## tetragonal Re3Al2 (space group I4/mmm, tetragonal)
DFT-r2SCAN results
largest atomic magnetic moment: 0.51 μB
μ_0M_s: 0.13 T
abs((N_↑ − N_↓)/(N_↑ + N_↓)) at E_F: 25 %
magnetic energy difference ΔE = E_other − E_FM (lowest-energy other order): 0.8 meV per magnetic atom

## cubic LiCo2Ga (space group Fm-3m, cubic)
DFT-PBE results
largest atomic magnetic moment: 0.67 μB
μ_0M_s: 0.31 T
abs((N_↑ − N_↓)/(N_↑ + N_↓)) at E_F: 76 %
magnetic energy difference ΔE = E_other − E_FM (lowest-energy other order): 21 meV per magnetic atom

## cubic RbMnF6 (space group Fm-3m, cubic)
r2SCAN+U results
largest atomic magnetic moment: 1.81 μB
μ_0M_s: 0.12 T
magnetic energy difference ΔE = E_other − E_FM (lowest-energy other order): 0.0 meV per magnetic atom

## monoclinic Na2Ni2MnCl8 (space group C2/m, monoclinic)
r2SCAN+U results
largest atomic magnetic moment: 4.49 μB
μ_0M_s: 0.00 T
magnetic energy difference ΔE = E_other − E_FM (lowest-energy other order): -1 meV per magnetic atom

## rhombohedral chromic bromide
r2SCAN+rVV10 results
largest atomic magnetic moment: 2.85 μB
μ_0M_s: 0.33 T
magnetic energy difference ΔE = E_other − E_FM (lowest-energy other order): 1 meV per magnetic atom
experimental value: ordered moment = 2.74 μB (for Cr, extrapolated to 0 K, by neutron diffraction, on a powder), saturation magnetisation = 0.339 T (BiI3 type)

## rhombohedral U3PtP3 (space group R3m, rhombohedral)
DFT-r2SCAN results
largest atomic magnetic moment: 2.28 μB
μ_0M_s: 0.60 T
abs((N_↑ − N_↓)/(N_↑ + N_↓)) at E_F: 56 %
magnetic energy difference ΔE = E_other − E_FM (lowest-energy other order): 27 meV per magnetic atom

## cubic NaTl2WF6 (space group Fm-3m, cubic)
DFT-r2SCAN results
largest atomic magnetic moment: 1.45 μB
μ_0M_s: 0.22 T
magnetic energy difference ΔE = E_other − E_FM (lowest-energy other order): 0.0 meV per magnetic atom

## Ti2O3F (space group Imm2)
DFT-r2SCAN results
remark: the magnetic order is undecided
largest atomic magnetic moment: 0.49 μB
μ_0M_s: 0.16 T
abs((N_↑ − N_↓)/(N_↑ + N_↓)) at E_F: 100 %
magnetic energy difference ΔE = E_other − E_FM (lowest-energy other order): 0.3 meV per magnetic atom